DFT results

Al4CoGaZr (space group Pmm2) / DFT-r2SCAN / calculated band gap E_g 0.00 eV
LaYTe3 (space group Cmcm), start: r²SCAN / GW (G0W0 from r2SCAN) / calculated band gap E_g 1.07 eV
HgMgS4Si (space group I-4) / DFT-r2SCAN / calculated band gap E_g 2.47 eV
B2Ti3 (space group P4/mbm) / DFT-r2SCAN / calculated band gap E_g 0.00 eV
ordered Mg0.75Cd0.25S (space group Pm-3m) / HSEsol / calculated band gap E_g 1.41 eV
Cs2HgO2 (space group I4/mmm) / DFT-HSE06 / calculated band gap E_g 3.51 eV
CsGdO2 (space group P63/mmc) / DFT-PBE / calculated band gap E_g 2.76 eV
Tl2HgTiSe4 (space group I-42m) / evGW0 / calculated band gap E_g 1.74 eV
AsNaSn (space group P63mc) / DFT-r2SCAN / calculated band gap E_g 0.54 eV; vs observed: band gap 0.65 eV (powder, diffuse reflectance)
SmNi3Zn2 (space group P6/mmm) / DFT-PBE (remark: 4f levels left out) / calculated band gap E_g 0.00 eV
O2Pb (space group Pnma) / DFT-r2SCAN / calculated band gap E_g 0.07 eV; vs observed: O2Pb (β, P42/mnm): optical gap 1.7 eV
KS3Ta (space group P21) / DFT-HSE06 / calculated band gap E_g 0.86 eV
AgScTe2 (space group P-3m1) / r2SCAN+rVV10 / calculated band gap E_g 0.40 eV
Ti2MoIn (space group F-43m) / DFT-r2SCAN / calculated band gap E_g 0.00 eV
AsNaSe2 (space group Cc) / GW (G0W0 from r2SCAN) / calculated band gap E_g 2.19 eV; vs observed: AsNaSe2 (gamma, monoclinic Pc): band gap 1.87 eV (powder, 300 K, diffuse reflectance)
K2PdBr4 (space group C2/m) / DFT-HSE06 / calculated band gap E_g 2.75 eV; vs observed: K2PdBr4 (P4/mmm): optical gap 1.82 eV (single crystal, 8 K, optical absorption)
Ba2Mn2AsP3 (space group Imm2) / DFT-r2SCAN / calculated band gap E_g 0.15 eV
Au2F8Sr (space group I4/m) / DFT-HSE06 / calculated band gap E_g 4.15 eV
CsNSn (space group F-43m) / DFT-HSE06 / calculated band gap E_g 1.35 eV
Ca2Cl7Cs3 (space group I4/mmm) / DFT-HSE06 / calculated band gap E_g 6.52 eV
AgF4Mn (space group P21/c) / r2SCAN+U / calculated band gap E_g 1.24 eV
Co3Ga (space group Fm-3m) / DFT-r2SCAN / calculated band gap E_g 0.00 eV
CrF8Tc (space group C2/c) / DFT-r2SCAN / calculated band gap E_g 0.06 eV
Fe2Ga5 (space group I4/mmm) / DFT-r2SCAN / calculated band gap E_g 0.00 eV